Benchmark for TbNiSi2 (Cmcm)

Volume: calculated: r2SCAN 16.17 Å³/atom; PBE 16.44 Å³/atom | experiment: 16.24 Å³/atom (diffraction)